Calculated properties

DFT (r2SCAN) predicts that HfPtSi (F-43m) (+2% strain applied along the [001] axis) has a ρ of 11.90 g/cm^3, an average nearest-neighbor distance of 2.631 Å, a shortest Si nearest-neighbour distance of 2.631 Å, a maximum distance from Si to its first-shell neighbors of 2.631 Å and an avg. transverse strain ε<sub>T</sub> of -0.702 %. DFT-PBEsol gives LaAuSi (P63mc) a lattice parameter a of 4.341 Å, a lattice constant c of 8.301 Å, a ρ of 8.922 g/cm^3 and an average nearest-neighbor distance of 2.741 Å. DFT (r2SCAN) predicts that ZnTiIrGa (F-43m) has a hole effective mass m<sub>h</sub>* harmonically averaged over directions of 0.485 m₀. PET-MAD-S 1.6+D3(BJ) (machine-learned potential) predicts that IrTeBr (P3m1) has a heat of formation of -0.38 eV/atom. DFT (r2SCAN) gives ordered In<sub>0.25</sub>Al<sub>0.75</sub>P<sub>0.75</sub>Sb<sub>0.25</sub> (P3m1) a lowest zone-center optical phonon frequency (negative if imaginary) of 51.25 cm-1. rev-vdW-DF2 predicts that BaScAgS<sub>2</sub>Se (Cmcm) has a heat of formation of -1.59 eV/atom. DFT-PBEsol gives Rb<sub>2</sub>PtTe<sub>2</sub> (Immm) a volume of 34.2 Å³/atom. DFT-PBEsol predicts that V3Cr (Fm-3m) has an incompressibility of 218 GPa. SevenNet-l3i5 (machine-learned potential) gives CrB-type YGe (Cmcm) (remark: without LO-TO splitting) a highest-frequency Γ mode without LO–TO splitting of 196 cm-1. DFT (r2SCAN) gives CaNiN (P42/mmc) a volume of 14.7 Å³/atom. In experiments on CaNiN (P42/mmc), the volume is 14.98 Å³/atom (diffraction). PET-OMat-S (machine-learned potential) predicts that MgIr<sub>3</sub> (Imm2) has a Hill-averaged shear modulus G<sub>H</sub> of 114.8 GPa, an E<sub>VRH</sub> of 298.4 GPa, an isotropic Poisson ratio (VRH) of 0.300, an aggregate compressional wave velocity V<sub>P</sub> of 4.865 km/s, a polycrystalline transverse sound velocity of 2.602 km/s and a θ<sub>D</sub> from elastic constants of 353.1 K. PET-MAD-S 1.6 (machine-learned potential) gives Ca3AsBr3 (Pm-3m) a heat of formation of -2.13 eV/atom. hybrid DFT (HSE06) gives D022 VPd<sub>3</sub> (biaxial ε<sub>∥</sub> = +2%, (001) plane) (remark: doubtful: the cells may be in different spin or electronic states, so their differences needn't come from the stated change) a mean density of states in a window of roughly ±0.2 eV centred on E<sub>F</sub> of 0.371 states/eV per atom, a degree of spin polarisation around E<sub>F</sub> of -17.11 %, a maximum local spin moment of 2.317 Bohr magnetons, a strain energy of -79.33 meV per atom and a mean in-plane stress σ<sub>∥</sub> (positive = tensile) of 0.615 GPa. DFT (r2SCAN) predicts that ordered Al<sub>2</sub>Ge<sub>0.5</sub>Si<sub>0.5</sub>O<sub>5</sub> (Amm2) has a volume of 9.5 Å³/atom. DFT (r2SCAN) predicts that HfW<sub>2</sub>SiC<sub>4</sub> (P3m1) (remark: doubtful; without LO-TO splitting) has a highest-frequency Γ mode without LO–TO splitting of 780 cm-1. PET-MAD-S 1.6 (machine-learned potential) gives WTiC (P-3m1) a Hill-averaged shear modulus G<sub>H</sub> of 107.8 GPa, an E<sub>VRH</sub> of 276.5 GPa, a c<sub>11</sub> of 394.2 GPa, a c<sub>12</sub> of 114.7 GPa, a c<sub>13</sub> of 124.2 GPa and a c<sub>33</sub> of 395.5 GPa. DFT-PBEsol predicts that K<sub>3</sub>H<sub>2</sub>F (P-3m1) has an ε(0) of 7.1. DFT-PBEsol predicts that tetragonal strontium zirconate has an ε(0) of 52.7. Measurements on SrZrO3 (Pnma) find a static permittivity of 30 (ceramic, at 11 GHz). DD-RSH-CAM+SOC predicts that Ga4Al4TeSe7 (P3m1) (+2% uniaxial strain along [11-20]) has a computed band-gap energy of 1.29 eV. OFR2 predicts that C<sub>2</sub>SbO<sub>3</sub> (C2/m) has an average electron effective mass of 1.54 m₀. DFT (r2SCAN) gives MoRhPt (I4mm) (remark: doubtful) an electron-phonon resistivity at 300 K of 11.3 μΩ-cm. DFT-PBEsol predicts that NaInAs<sub>2</sub>O<sub>7</sub> (C2) has an incompressibility of 90 GPa. DFT (r2SCAN) gives Ir<sub>5</sub>Ni (P4/mmm) (biaxial ε<sub>∥</sub> = +2%, (110) plane) a volume of 13.9 Å³/atom. DFT-PBEsol gives NaY<sub>2</sub>AgSe<sub>4</sub> (P2/m) (remark: doubtful) a hole effective mass m<sub>h</sub>* harmonically averaged over directions of 0.347 m₀. DFT (r2SCAN) gives Nb4InC2Te (P-6m2) a mean density of states in a window of roughly ±0.2 eV centred on E<sub>F</sub> of 0.486 states/eV per atom. DD-RSH-CAM predicts that LuScB<sub>2</sub>O<sub>6</sub> (R-3) (using the LuAlB<sub>2</sub>O<sub>6</sub> cell parameters) has a computed band-gap energy of 9.54 eV. DFT-PBEsol predicts that ordered Mg<sub>0.25</sub>Zn<sub>0.75</sub>Te (P3m1) has a computed minimum vertical band gap of 1.283 eV. Experimentally, Mg0.25Zn0.75Te (alloy, F-43m) has a band gap of 2.4 eV (UV-vis-NIR transmittance). hybrid DFT (HSE06) predicts that Ag<sub>2</sub>In<sub>3</sub> (P-3m1) has a computed band-gap energy of 0.00 eV. DD-RSH-CAM predicts that chalcopyrite CuGaSe2 (I-42d) (-1.6% uniaxial strain along [100]) has a computed band-gap energy of 1.80 eV. Experimentally, unstrained CuGaSe2 (chalcopyrite, I-42d) has a band gap of 1.63 eV (298 K). r2SCAN+rVV10 predicts that Pd4Ag (C2/m) has a mean density of states in a window of roughly ±0.4 eV centred on E<sub>F</sub> of 1.386 states/eV per atom. DFT-PBEsol predicts that La4S4TeSe (C2/m) (remark: doubtful) has a hole effective mass m<sub>h</sub>* harmonically averaged over directions of 0.927 m₀. PET-OMat-S (machine-learned potential) predicts that TaNbMo4 (P-3m1) has a heat of formation of -0.09 eV/atom.